DFT results

When chalcopyrite BeP₂Sn is calculated with HSE, the computed lowest direct bandgap is 1.73 eV.

We ran HSE on Cd₃In₂Se₆ (No. 146) and found that its computed lowest direct bandgap is 1.67 eV.

When rhombohedral perovskite AlBiO₃ is calculated with HSE, the computed lowest direct bandgap is 4.14 eV.

We ran HSE on Ca₄SeTe₃ (No. 115) and found that its computed lowest direct bandgap is 3.23 eV.

When Ag2HgGeS4 (Pc) is calculated with r2SCAN+rVV10, the computed lowest direct bandgap is 0.86 eV.

We ran HSE06+D3 on CuS₃TlZr (No. 63) and found that its computed lowest direct bandgap is 1.46 eV, its ρ is 6.23 g cm⁻³ and its energy above the convex hull of competing phases is -38 meV/atom.

When O₅SrV₂ (No. 59) is calculated with HSE, the computed lowest direct bandgap is 3.32 eV and the computed Eg (with SOC) is 3.28 eV.

We ran HSE on Na2Al2O(BO3)2 (P-31c) and found that its computed lowest direct bandgap is 6.10 eV, its ρ is 2.49 g cm⁻³ and its energy above the convex hull of competing phases is 8 meV/atom. Experimentally, it has a density of 2.532 g/cm³ (trigonal, powder, calculated from X-ray cell, X-ray Rietveld refinement).

We ran HSE on BeP₄Si₂Zn (No. 121) and found that its computed lowest direct bandgap is 1.54 eV, its ρ is 2.99 g cm⁻³ and its energy above the convex hull of competing phases is 32 meV/atom.

We ran HSE on AgAs₂In₃Se₂ (No. 115) and found that its computed lowest direct bandgap is 0.49 eV.

We ran HSE on In₄O₁₁Y₄ (No. 1) and found that its computed lowest direct bandgap is 2.62 eV and its computed Eg (with SOC) is 2.40 eV.

When diantimony trioxide (Sb₂O₃) (No. 19) is calculated with HSE06+D3, the computed lowest direct bandgap is 3.45 eV, the computed Eg (with SOC) is 3.16 eV, the ρ is 6.24 g cm⁻³ and the energy above the convex hull of competing phases is 28 meV/atom. Measurements on Sb2O3 (Pccn) find a band gap of 3.32 eV (powder, UV-Vis diffuse reflectance). Measurements on Sb2O3 (senarmontite, Fd-3m) find a band gap of 4.2 eV. Measurements on Sb2O3 (valentinite, Pccn) find a density of 5.67 g/cm³ (listed as specific gravity).